Ba2LaRuO6 [R-3], In substituting for Ru, 1 in 4 | DFT-r2SCAN (remark: not the ground state) | highest spin magnetic moment among all atomic sites: 1.612 μB
cubic neptunium dodecaboride(001) [No. 225], film thickness 7.4 Å | DFT-PBEsol (remark: doubtful) | highest spin magnetic moment among all atomic sites: 2.530 μB
rhombohedral PrCsS₂(11-20) [No. 166], film thickness 4.2 Å | TASK | highest spin magnetic moment among all atomic sites: 1.893 μB
rhombohedral potassium metaniobate, scandium-for-niobium substitution (Sc_Nb), 1 out of 7 | WC | highest spin magnetic moment among all atomic sites: 0.071 μB
Sc2V3O8 [C2/m] | DFT-HSE06 | highest spin magnetic moment among all atomic sites: 1.603 μB
tetragonal MnRb₂F₅ [No. 123] | DFT-r2SCAN | highest spin magnetic moment among all atomic sites: 3.409 μB [experiment: ordered moment 3.3 μB (for Mn, neutron powder diffraction)]
tetragonal CrCuSr₂O₃S(100) [No. 129], film thickness 7.7 Å | r2SCAN+rVV10 | highest spin magnetic moment among all atomic sites: 2.459 μB
NaCoF3 [Pnma], (100) surface, 11.2 Å film | DFT-PBEsol (remark: not the ground state) | highest spin magnetic moment among all atomic sites: 2.606 μB